DFT results

CsGeClI2 in P4/mmm by PET-MAD-S 1.6 (machine-learned potential) => lowest zone-center optical phonon frequency (negative if imaginary) -171.8 cm-1
cubic indium phosphide in #216 by PET-OMat-S (machine-learned potential) => V/N 26.5 Å^3/atom; vs measured: volume = 25.03 Å³/atom (diffraction)
tetragonal BaTiO3 in P4mm, +0.5% biaxial strain in the (001) plane by r2SCAN meta-GGA => computed bandgap 2.33 eV; vs measured: unstrained BaTiO3 (tetragonal, P4mm): band gap = 3.2 eV (approximate)
Sc6In2CN in #225 by DFT (PBE) => E_form -0.92 eV per atom
MgSO4 (magnesium sulfate) in #63, -1.5% biaxial strain in the (001) plane by r2SCAN meta-GGA (remark: doubtful) => harmonic mean of the directional hole effective masses 2.013 m0
CrTaC2 in #123 by revPBE => density of states within about 0.2 eV of the Fermi energy 0.467 states/eV per atom, ⟨v_F⟩ 3.518 10⁵ m/s, degree of spin polarisation around E_F 43.55 %, Voigt–Reuss–Hill shear modulus 180.2 GPa, E_Hill 440.0 GPa, single-crystal elastic constant C11 519.6 GPa
SrCo2Ge2 in #139 by MS2 => density of states within about 0.2 eV of the Fermi energy 0.304 states/eV per atom
WMo2ReS8 in #187, +1.2% biaxial strain in the (0001) plane by PBE+D3(BJ) => out-of-plane strain normal to (0001) -0.527 %
Ge3SeTe2 in C2/m by DFT (PBEsol) (remark: doubtful: the gap is so narrow that the bands may be inverted) => harmonic mean of the directional hole effective masses 0.025 m0
NbMoCSi in #25 by SevenNet-0 (machine-learned potential) => V/N 13.4 Å^3/atom
ScAgO3 in P63cm, at 2 GPa by DFT-LDA => computed bandgap 0.00 eV
SrEuMg4Sb4 in #10 by DFT (PBEsol) => ⟨d⟩ from the Eu site to its 6 NNs 3.295 Å